crystal; space group; system; functional; remark; result; expt.
Hg3ZnS2Se2; P3m1; -; MACE-MPA-0 (machine-learned potential); -; "elastic constant C44 11.85 GPa; Voigt-Reuss-Hill Poisson ratio ν_VRH 0.366; speed of sound (longitudinal, polycrystalline) 2.989 km/s; transverse wave speed c_T in a polycrystalline solid 1.374 km/s; Debye temperature from elastic constants 153.5 K"; -
Li3Ni3AgO8; R-3m; at 15 GPa; LDA (VWN); -; magnetization M 0.18 μ_B/atom; -
Na₂CuF₄; P2₁/c; uniaxial strain ∥ [010]: +3%, transverse dimensions constant; DFT-PBE; doubtful; electron effective mass 5.36 m_0; -
Ti₄CdAlC₂; P6̄m2; -1.6% (101̄0) biaxial strain; AM05; -; DOS within ~0.2 eV of E_F 0.512 states/eV per atom; -
WMo₃SSe₇; P3m1; -; rVV10; -; calculated band gap E_g 0.55 eV; -
ScAu₂FeO₄; C2/m; -0.5% (001) biaxial strain; DFT-r2SCAN; -; "longest Fe bond length in the first coordination shell 2.057 Å; strain along the (001) plane normal 0.298 %"; -
FeCo₄; I4/mmm; ε_[100] = -2%, uniaxial; DFT-PBE; -; magnetization M 1.76 μ_B/atom; unstrained Fe0.2Co0.8 (alloy): saturation moment per atom = 1.95 μB
FeCo2Pt; P2/m; +3.38% shear strain between [010] and [100]; DFT (LDA); -; magnetization M 1.54 μ_B/atom; -
HfZr₄WN₆; Pm; -; DFT-PBEsol; -; ⟨d_NN⟩ (W site, 6-fold coordination) 2.211 Å; -
NaBiS2; R-3m; -; PBE0@PBE; -; calculated smallest valence-to-conduction band gap at the same k-point 2.863 eV; NaBiS2 (alloy, Fm-3m): band gap = 1.4 eV (nanostructure, optical absorption)
HfN; P63/mmc; -; WC; doubtful; avg. Fermi velocity v_F 5.123 10⁵ m/s; -
hexagonal molybdenum phosphide; -; ε_[112̄0] = -1%, uniaxial; DFT (LDA); -; average volume per atom 13.9 Å³/atom; unstrained MoP (P-6m2): volume = 14.35 Å³/atom (diffraction)
Ga₂AlBP₄; Cm; -; DFT-PBEsol; -; average volume per atom 17.8 Å³/atom; -
ordered Pd₂Si₀.₅Ge₀.₅; P6̄m2; -; DFT-PBE; doubtful: it includes the strain energy of another functional's geometry; E_f -0.39 eV atom⁻¹; -
SrMg₂Bi₂; P3̄m1; ε_[112̄0] = -2.4%, uniaxial; DFT-PBEsol; doubtful; calculated band gap E_g 0.51 eV; -
CrNbCN; R3m; -; DFT-PBEsol; -; "ρ 7.302 g/cm³; average nearest-neighbor distance 2.082 Å; unit-cell parameter a 3.058 Å; unit cell dimension c 14.40 Å; ⟨d_NN⟩ (Cr site, 6-fold coordination) 2.098 Å"; -
zinc-blende ZnSe; F-43m; +3% biaxial strain in the (001) plane; GW (G₀W₀@PBE); -; calculated smallest valence-to-conduction band gap at the same k-point 2.105 eV; unstrained ZnSe (zincblende, F-43m): band gap = 2.67 eV
B2 HfRu; Pm3̄m; -; rSCAN; without LO-TO splitting; highest phonon wavenumber at q = 0 (without LO–TO splitting) 168 cm-1; -
WCo₇; P4/mmm; -; SevenNet-l3i5 (machine-learned potential); -; average volume per atom 11.4 Å³/atom; -
CdSc₂Te₄; I4̄; -; SevenNet-l3i5 (machine-learned potential); -; lowest zone-center optical phonon frequency (negative if imaginary) 38.99 cm-1; -
FeNi3; Pmmm; -; DFT-PBEsol; -; magnetization M 1.11 μ_B/atom; FeNi3 (Cu3Au type, Pm-3m): saturation moment per atom = 1.2 μB (ordered, approximate)
GaAl₂AsSb₂; Cm; -; DFT-PBEsol; -; E_f -0.20 eV atom⁻¹; -
NiAs-type titanium arsenide; P6₃/mmc; -; DFT-PBE; -; "ρ 5.730 g/cm³; average nearest-neighbor distance 2.611 Å; unit-cell parameter a 3.663 Å; unit cell dimension c 6.125 Å; ⟨d_NN⟩ (Ti site, 8-fold coordination) 2.724 Å"; a = 3.64, c = 6.15 Å (β, NiAs type)
InAl₃P₂Sb₂; R3m; -; LAK; -; hole conductivity effective mass (directional harmonic mean) 0.266 m_0; -
ordered Ge₀.₅Si₂.₅N₄; Pm; -; rSCAN; -; calculated smallest valence-to-conduction band gap at the same k-point 4.824 eV; -
calcite-type scandium borate; -; -; RPBE+U; -; hole conductivity effective mass (directional harmonic mean) 1.676 m_0; -
AlB₄N₅; R3m; +1% (101̄0) biaxial strain; GFN1-xTB (tight binding); -; average volume per atom 7.0 Å³/atom; -
CdZnSeTe; P3m1; (0001) biaxial strain, ε_∥ = +1%, ε_⊥ = 0; DFT-HSE06; -; calculated band gap E_g 0.48 eV; -
SiSn; R3m; -1.5% biaxial strain in the (0001) plane; DFT-PBEsol; doubtful; energy relative to the unstrained structure 4.536 meV per atom; -
Y3AlN4; Cmmm; Cmmm order; DFT-PBEsol; -; average volume per atom 13.0 Å³/atom; -
CoAl₂; P3̄m1; -; EAM (force field); doubtful: it relaxed to a cell whose proportions differ from the given one's by over 8%; "elastic constant C44 41.31 GPa; Voigt-Reuss-Hill Poisson ratio ν_VRH 0.298; speed of sound (longitudinal, polycrystalline) 5.957 km/s; transverse wave speed c_T in a polycrystalline solid 3.196 km/s; Debye temperature from elastic constants 434.6 K"; -
beta-cristobalite SiO2; I-42d; -; WC; -; E_f -2.78 eV atom⁻¹; SiO2 (phase not stated): formation enthalpy = -910.9 kJ/mol (298 K)